With r²SCAN, we obtain for Ra2BiTaO6 (space group I4/m, no. 87) an average volume per atom of 16 Å³/atom. Calculations on CdTi(BO3)2 (space group R-3, no. 148) with r2SCAN+rVV10 yield an average volume per atom of 10 Å³/atom. With r2SCAN+rVV10, we obtain for KNa2NiGe3 (space group Cmcm, no. 63) an average volume per atom of 24 Å³/atom. Calculations on LiSn6Te2 (space group P-3m1) with PBEsol yield an average volume per atom of 28 Å³/atom. Calculations on SrAlSiH (space group P3m1, no. 156) with HSE06 yield an average volume per atom of 19 Å³/atom. With r2SCAN+rVV10, we obtain for CaCuI (space group P-3m1, no. 164) an average volume per atom of 29 Å³/atom. With r²SCAN, we obtain for Ac2RuZn (space group Fm-3m, no. 225) an average volume per atom of 27 Å³/atom. With r²SCAN, we obtain for Mg4V3O10(AsO4) (space group Cm) an average volume per atom of 12 Å³/atom. With r2SCAN+rVV10, we obtain for Ge2HBr·2H2O (space group Cm, no. 8) an average volume per atom of 14 Å³/atom. With r2SCAN+rVV10, we obtain for Ba2OTe (space group P4/nmm, no. 129) an average volume per atom of 32 Å³/atom. Experimentally, it has a volume of 31.49 Å³/atom (200 K, diffraction). Calculations on InPb2Bi (space group P4/mmm, no. 123) with r²SCAN yield an average volume per atom of 31 Å³/atom. Calculations on CuAl (space group Pm-3m) with PBEsol yield an average volume per atom of 13 Å³/atom. When CuAl (C2/m) is measured, the volume is 14.03 Å³/atom (diffraction). Calculations on SrAlHO2 (space group Ima2, no. 46) with r²SCAN yield an average volume per atom of 11 Å³/atom. Calculations on ordered W0.5Mo0.5Se2 (space group P-6m2, no. 187) with HSE06+D3 yield an average volume per atom of 19 Å³/atom. Calculations on TiO2 (titanium dioxide) (space group Pmmn, no. 59) with r2SCAN+rVV10 yield an average volume per atom of 11 Å³/atom. When TiO2 (P42/mnm) is measured, the volume is 10.38 Å³/atom (diffraction). With r2SCAN+rVV10, we obtain for Li3SbBr6 (space group C2/m, no. 12) an average volume per atom of 26 Å³/atom.